DFT results

DFT-PBEsol gives NaLiTa₂S₄ (space group #164) ((0001) plane strained biaxially by -1.5%) a theoretical Eg (direct) of 1.545 eV.
DFT-r2SCAN gives strontium orthogermanate (space group #11) (P = 6 GPa) a maximum distance from O to its first-shell neighbors of 1.763 angstrom and a volumetric change of -8.369 %.
SevenNet-0 (machine-learned potential) gives VWCu2 (space group Cmmm) an average volume per atom of 13.2 Å3/atom.
rVV10 predicts that Ge₂As₂Te₅ (space group #164) ((101̄0) plane strained biaxially by -0.8%) has a strain energy of 0.915 meV/atom and a mean in-plane stress σ∥ (positive = tensile) of -0.652 GPa.
PET-OMat-S (machine-learned potential) gives Pb₂Ge₃SeTe₄ (space group #44) a formation energy per atom of -0.21 eV per atom.
DFT-PBEsol gives YCu2As2 (space group P-3m1) an average volume per atom of 18.0 Å3/atom.
AM05 gives V4Mo (space group R-3m) an average volume per atom of 13.3 Å3/atom.
DFT (LDA) predicts that ZrMoN (space group #129) has a theoretical bandgap of 0.00 eV.
DFT-PBEsol predicts that Au₄Ge₄Bi₃Sb (space group #156) (remark: doubtful: the cell and its end members may not have kept one structure) has an E_mix (ref. AuGeBi and AuGeSb, both P3m1) of 3.510 meV/atom.
DFT-PBEsol gives Ta5Nb (space group Cmmm) an elastic-constant Debye temperature TD of 257.0 K.
vdW-DF gives calcium metaniobate (space group #12) (under biaxial strain of +1% in the (001) plane, other dimensions fixed) a theoretical bandgap of 3.52 eV.
evGW0@r2SCAN gives RbTlPdF₃Br (space group #6) ((001) plane strained biaxially by -1%) a theoretical bandgap of 4.59 eV.
HISS predicts that Pt₃S₂Se₂Te₂ (space group #156) has a theoretical bandgap of 0.00 eV.
vdW-DF-cx predicts that RuPt₃Ni₂ (space group #156) has an electronic density of states near the Fermi level (within about 0.2 eV) of 1.738 states/eV per atom, a spin polarisation near the Fermi level of -41.70 % and a max. atomic spin moment ms of 0.770 Bohr magnetons.
DFT-r2SCAN gives Sc₃HfTa₂P₆ (space group #12) an electronic density of states near the Fermi level (within about 0.4 eV) of 0.359 states/eV per atom.
AM05 gives LaCN₂Br (space group #11) an average volume per atom of 16.7 Å3/atom.
DFT-HSE06 predicts that KHF (space group #12) (remark: doubtful: it includes the strain energy of another functional's geometry) has a formation energy per atom of -1.82 eV per atom.
r2SCAN+D4 gives NaLiCdO₂ (space group #156) a theoretical Eg (direct) of 1.494 eV.
r2SCAN+SOC gives Y₂N (space group #166) an average volume per atom of 21.0 Å3/atom.
DFT-HSE06 predicts that A15 trivanadium silicide (-1% axial strain in the [110] direction) has an average volume per atom of 12.7 Å3/atom. In the lab, unstrained V3Si (Pm-3n) shows a volume of 13.24 Å³/atom (diffraction).
MACE-MPA-0 (machine-learned potential) predicts that NbRhGe (space group F-43m) has a formation energy per atom of -0.46 eV per atom.
HSE06+D3(BJ) predicts that Ca₂GaAl (space group #160) (remark: doubtful: differences from other cells or methods may come from unequal k-meshes, smearings or other settings; without LO-TO splitting) has a top zone-centre optical mode of 363 cm-1.
DFT-r2SCAN predicts that Cu₂HgZrSe₂Te₂ (space group #42) has a lowest ω_opt(Γ) (< 0 if imaginary) of 25.20 cm-1.
PBE0-1/3 gives Y₂ScInN₄ (space group #25) a theoretical bandgap of 3.23 eV.
DFT-r2SCAN gives Zr₂CO (space group #166) (-1% axial strain in the [0001] direction) an electronic density of states near the Fermi level (within about 0.2 eV) of 0.278 states/eV per atom, an average electron speed at the Fermi level of 6.964 10⁵ m/s, an isotropically averaged Drude plasma energy of 5.888 eV, a Drude plasma frequency for light polarized in the basal plane of 6.733 eV, a c-axis unscreened plasma energy of 3.656 eV and a product of resistivity and electron mean free path, averaged over directions of 12.31 10⁻¹⁶ Ω m².
vdW-DF-cx gives CsBrI₂ (space group #166) an isotropic shear modulus μ (Hill approximation) of 5.24 GPa, a modulus of elasticity (Hill average) of 13.67 GPa, an elastic modulus C11 of 24.69 GPa, an elastic modulus C12 of 8.51 GPa and an elastic modulus C13 of -1.72 GPa.
DFT-r2SCAN predicts that Al₂NP (space group #115) (remark: doubtful: two programs disagree under PBEsol) has a ne − no of 0.091.
DFT-r2SCAN gives zircon-type hafnium silicate a lattice constant a of 6.582 angstrom, a c of 5.972 angstrom, a density ρ of 6.947 g/cm³, an average nearest-neighbor distance of 1.705 angstrom and a mean Si–neighbor distance (4 nearest neighbors) of 1.623 angstrom. Experiment gives HfSiO4 (I41/amd) a = 6.572, c = 5.963 Å (zircon) and a density of 7 g/cm³ (tetragonal, 298 K).
DFT-r2SCAN predicts that copper(II) sulfide (space group #186) ((0001) plane strained biaxially by -2.4%) (remark: doubtful) has a strain energy of 7.993 meV/atom.
LAK gives Sc4N3 (space group Pm-3m) an electronic density of states near the Fermi level (within about 0.2 eV) of 0.535 states/eV per atom.
DFT-HSE06 gives Ga₅AlN₆ (space group #65) ((001) plane strained biaxially by -1%) a theoretical Eg (direct) of 2.895 eV.
PET-MAD-S 1.6 (machine-learned potential) predicts that In₄SnS₃ (space group #139) has a bulk modulus of 57 GPa.